First-principles data

formula, space group, system, functional, result, measured
TaPt2, Immm, +2.4% shear strain between [100] and [010], PET-MAD-S 1.6 (machine-learned potential), min. optical phonon freq. at Γ (imag. as negative) 100.4 1/cm, -
tetragonal rutile tin(IV) oxide, -, -, r2SCAN+rVV10, theoretical electronic band gap 1.76 eV, "band gap 3.6 eV (300 K, optical)"